First-principles data

Compound & Symmetry & Case & Functional & Remark & Result & observed \\
\hline
Zr3S2Te2Se2 & P1 & P1 ordering, 60% unlike pairs & rev-vdW-DF2 & - & formation energy per atom -1.3 eV atom⁻¹ & - \\
C4H5N3Se & P-1 & in the C4H5N3S lattice & GLLB-SC & doubtful & conduction-band effective mass 2.42 m0 & - \\
Mn3CuAl4 & Pmmm & - & PBEsol & - & formation energy per atom -0.2 eV atom⁻¹ & - \\
ZrTi2Pd5 & Imm2 & - & PBEsol & - & formation energy per atom -0.7 eV atom⁻¹ & - \\
MgIn7 & Fm-3m & - & PBEsol & doubtful & mean density of states in a window of roughly ±0.2 eV centred on E_F 0.328 states/eV per atom & - \\
MnFePtCo & Imm2 & -3.6% uniaxial strain along [100], other dimensions held & PBEsol & - & mean density of states in a window of roughly ±0.4 eV centred on E_F 1.285 states/eV per atom; largest local magnetic moment (spin contribution) 2.316 μ_B; strain energy 14.93 meV per atom; uniaxial tensile stress (negative in compression) -12.04 GPa & - \\
HfZr7C4As & R3m & - & MACE-MPA-0 (machine-learned potential) & - & formation energy per atom -0.7 eV atom⁻¹ & - \\
TaRuCoGa & F-43m & -2% biaxial strain parallel to (111) & PBEsol & - & calculated VBM–CBM gap 0.0 eV & - \\
HfRh4In2Si & P4/mmm & -1% biaxial strain parallel to (001) & r²SCAN & - & a 4.235 angstrom; lattice parameter c 6.926 angstrom; calculated density 11.34 g/cc; average nearest-neighbor distance ⟨d_NN⟩ 2.694 angstrom; shortest Hf–neighbor distance in the first coordination shell 2.825 angstrom; longest Hf bond length in the first coordination shell 2.994 angstrom & - \\
AgCuBi2O2S2 & P-4m2 & - & rev-vdW-DF2 & - & imaginary part of the refractive index at 193 nm 2.309 & - \\
Ni3Pt4Cu & P4/mmm & at 5 GPa & HSE06 & - & net magnetization 0.6 μB per atom & - \\
MgZr4N5 & Immm & -1.5% biaxial strain parallel to (001) & HSE06 & - & calculated VBM–CBM gap 0.0 eV & - \\
RuCoNiCu2Al5 & Amm2 & - & rev-vdW-DF2 & - & mean density of states in a window of roughly ±0.2 eV centred on E_F 0.323 states/eV per atom; largest local magnetic moment (spin contribution) 0.107 μ_B & - \\
GaB2 & P6/mmm & - & MACE-MPA-0 (machine-learned potential) & - & elastic stiffness constant C44 16.03 GPa; Poisson's ratio (Hill) 0.389 & - \\
Cs2NaYbCl6 & Fm-3m & +2.4% biaxial strain parallel to (001) & SOGGA11-X & 4f levels left out & calculated minimum direct band gap 8.197 eV & - \\
SrInAlF6 & P312 & on the lattice of CaInAlF6 & HSE06+BSE & - & E_b^exc of the direct-exciton ground state 1.185 eV; energy of the first bright exciton 3.790 eV; refractive index at λ = 589 nm from the Bethe–Salpeter equation 1.773 & - \\
Na4Ba2SrCaBi4 & C2/m & - & r²SCAN & - & calculated VBM–CBM gap 0.5 eV & - \\
VInSbF6 & P3 & uud spin arrangement & PBEsol & - & largest local magnetic moment (spin contribution) 2.121 μ_B; E − E(FM start) -0.042 meV per V atom & - \\
hexagonal La2O3 & - & +2% axial strain along [11-20] at fixed cross-section & PBEsol & without LO-TO splitting & highest Γ-point phonon frequency 432 cm⁻¹ & unstrained La2O3 (P-3m1): highest zone-centre phonon 408 cm⁻¹ (single crystal, Raman spectroscopy) \\
Al2Te2ClBr & Cm & - & r²SCAN+rVV10+SOC & - & formation energy per atom -1.0 eV atom⁻¹ & - \\
Cu2V2Se3S3 & Pm & uniaxially strained by +1.5% along [001] & r²SCAN+D3(BJ) & - & strain averaged over the two transverse directions -0.514 % & - \\
YGaO3 & P4mm & - & rev-vdW-DF2 & - & elastic stiffness constant C33 141.5 GPa; elastic stiffness constant C44 5.45 GPa; Poisson's ratio (Hill) 0.388 & - \\
C14H10N2 & P21/c & at 1 GPa & HSE06+D3(BJ) & without LO-TO splitting & highest Γ-point phonon frequency 3616 cm⁻¹ & - \\
TaNbW2Co8 & P3m1 & - & r²SCAN & - & volume 12 Å^3/atom & - \\